Experiment gives BN (F-43m) at ambient pressure a volume of 5.91 Å³/atom (diffraction). PBE predicts that zinc-blende BN (at 20 GPa) has a volume of 5.7 Å³ per atom.
PBEsol predicts that tetragonal SnHgS2 (P-4m2, #115) has a volume of 29.1 Å³ per atom.
When Cs2WCl6 (Fm-3m) is measured, the volume is 29.87 Å³/atom (293 K, diffraction). PET-MAD-S 1.6 (machine-learned potential) gives vacancy-ordered double perovskite Cs2WCl6 (Fm-3m, #225) a volume of 29.8 Å³ per atom.
When NbO (Pm-3m) is measured, the volume is 12.44 Å³/atom (diffraction). rev-vdW-DF2 predicts that cubic NbO (Pm-3m, #221) has a volume of 12.5 Å³ per atom.
SevenNet-l3i5 (machine-learned potential) gives rhombohedral ordered Sc0.5Al0.5N (R-3m, #166) a volume of 10.0 Å³ per atom.
PET-MAD-S 1.6 (machine-learned potential) predicts that orthorhombic Ti2NbTaN4 (Cmmm, #65) has a volume of 10.2 Å³ per atom.
In the lab, Mo (Im-3m) at ambient pressure shows a volume of 15.58 Å³/atom (diffraction). r²SCAN gives bcc Mo (at 15 GPa) a volume of 14.9 Å³ per atom.
When HgS (F-43m) is measured, the volume is 25.05 Å³/atom (diffraction). PET-OMAD-S (machine-learned potential) predicts that beta-HgS (F-43m) has a volume of 25.3 Å³ per atom.
When unstrained ReO3 (Pm-3m) is measured, the volume is 13.02 Å³/atom (diffraction). PBEsol predicts that cubic ReO3 (Pm-3m, #221) (-2.4% biaxial strain in the (001) plane) has a volume of 12.6 Å³ per atom.
r²SCAN predicts that tetragonal ordered W0.6Mo0.4 (I4/mmm, #139) has a volume of 15.8 Å³ per atom.
MACE-MPA-0 (machine-learned potential) gives TaMoW2 (P4/mmm) a volume of 16.4 Å³ per atom.
In experiments on unstrained SnO2 (P42/mnm), the volume is 11.92 Å³/atom (diffraction). PBEsol gives tetragonal rutile SnO2 (-1% biaxial strain in the (001) plane) a volume of 12.0 Å³ per atom.
Experiment gives unstrained AlN (P63mc) a volume of 10.43 Å³/atom (diffraction). PBEsol gives wurtzite AlN (P63mc, #186) (+1.5% uniaxial strain along [1-100]) a volume of 10.5 Å³ per atom.
PET-OMAD-S (machine-learned potential) gives HfSnSe4 (I-4) a volume of 30.5 Å³ per atom.
PBEsol predicts that rock-salt CaSe (Fm-3m, #225) (+2% biaxial strain in the (001) plane) has a volume of 26.1 Å³ per atom.
Measurements on YAuGe (P63mc) find a volume of 20.52 Å³/atom (diffraction). PBEsol gives YAuGe (P63mc) a volume of 20.3 Å³ per atom.
PBEsol gives trigonal NiCuSn2 (P-3m1, #164) a volume of 17.4 Å³ per atom.
When RuTe2 (Pa-3) is measured, the volume is 21.75 Å³/atom (diffraction). PET-OMAD-S (machine-learned potential) gives RuTe2 (Pa-3) a volume of 21.8 Å³ per atom.
r²SCAN gives perovskite CsCdF3 a volume of 18.1 Å³ per atom.
PBEsol predicts that chalcopyrite MgGeAs2 has a volume of 24.7 Å³ per atom.
When TaC (Fm-3m) is measured, the volume is 11.04 Å³/atom (diffraction). PBE predicts that rock-salt TaC (Fm-3m) has a volume of 11.0 Å³ per atom.
In experiments on Tc (P63/mmc), the volume is 14.30 Å³/atom (diffraction). r²SCAN gives hexagonal close-packed Tc a volume of 14.2 Å³ per atom.
PBE+U predicts that rhombohedral ordered ZnS0.5Te0.5 (R3m, #160) has a volume of 24.4 Å³ per atom.
rev-vdW-DF2 gives rhombohedral B2PSb (R3m, #160) a volume of 15.1 Å³ per atom.